Computed values

| compound | symmetry | system | functional | remark | volume [Å³ per atom] | experimental value |
|---|---|---|---|---|---|---|
| rhombohedral BiSbTe$_3$ | R3m | uniaxial [11$\bar{2}$0] strain of +0.75% | PBE+D3(BJ) | - | 32.6 | - |
| tetragonal Sb$_2$S$_2$Te | I4/mmm | under 3 GPa pressure | GGA-PBE | - | 24.4 | - |
| rhombohedral Ag$_5$CrF$_8$ | R$\bar{3}$m | - | PBE+U | - | 17.3 | - |
| rhombohedral La$_2$NiZnS$_6$ | R$\bar{3}$ | - | PET-OMAD-S (machine-learned potential) | - | 19.1 | - |
| monoclinic TaMo$_2$CuAl$_7$ | Cm | - | PET-OMAD-S (machine-learned potential) | - | 14.8 | - |
| orthorhombic MgZnO$_2$ | Pmn2$_1$ | - | PBE+D3(BJ) | - | 12.7 | - |
| orthorhombic WNbSi$_2$ | Immm | - | GGA-PBEsol | - | 14.8 | - |
| NiMn2Se4 | Fd-3m | -0.75% uniaxial strain along [001] | GGA-PBE | doubtful | 19.3 | - |
| rhombohedral sodium indate (NaInO$_2$) | R$\bar{3}$m | uniaxial [11$\bar{2}$0] strain of -2% | GGA-PBEsol | - | 12.3 | - |
| hexagonal ZnIn$_2$SnO$_6$ | P$\bar{6}$m2 | - | PET-OMAD-S (machine-learned potential) | - | 12.7 | - |
| rhombohedral ZrSiGe$_2$ | R3m | - | LDA | - | 23.6 | - |
| trigonal Cd$_2$SnS$_2$Se | P3m1 | - | PET-OMAD-S (machine-learned potential) | - | 26.2 | - |
| hcp ruthenium | P6$_3$/mmc | under 4 GPa pressure | revTPSS | - | 13.3 | Ru (P63/mmc) at ambient pressure: volume 13.55 Å³/atom (diffraction) |
| Cs2NaScCl6 | P4/mmm | at 8 GPa | PET-OMat-S (machine-learned potential) | - | 24.2 | - |
| wurtzite cadmium sulfide | - | - | r²SCAN | - | 25.5 | volume 25.12 Å³/atom (diffraction) |
| InGaN2 | P-4m2 | -3% biaxial strain in the (001) plane | SevenNet-0 (machine-learned potential) | - | 13.4 | - |
| cubic copper(II) selenide (CuSe) | F$\bar{4}$3m | - | AM05 | - | 19.8 | CuSe (P63/mmc): volume 19.31 Å³/atom (diffraction) |
| CoNi3Al4 | Im-3m | -0.5% biaxial strain in the (001) plane | MEAM (force field) | - | 11.9 | - |
| Na2PO8Cl | P3 | - | GGA-PBEsol | - | 25.9 | - |
| orthorhombic YSc$_3$AlN$_5$ | Imm2 | +2.4% biaxial strain parallel to (010) | MACE-MPA-0 (machine-learned potential) | - | 12.0 | - |
| CdHgBr2I2 | Pmm2 | - | PBE+D3(BJ)+SOC | - | 35.9 | - |
| rhombohedral SnSi$_4$C$_5$ | R3m | uniaxial [0001] strain of +1.6% | GGA-PBE | - | 11.8 | - |
| CrMnAs2 | Pmc21 | - | GGA-PBE | doubtful: it relaxed to a cell whose proportions differ from the given one's by over 8% | 17.0 | - |
| SrGa2As2 | P21/c | -1% biaxial strain in the (001) plane | MACE-MPA-0 (machine-learned potential) | - | 24.7 | - |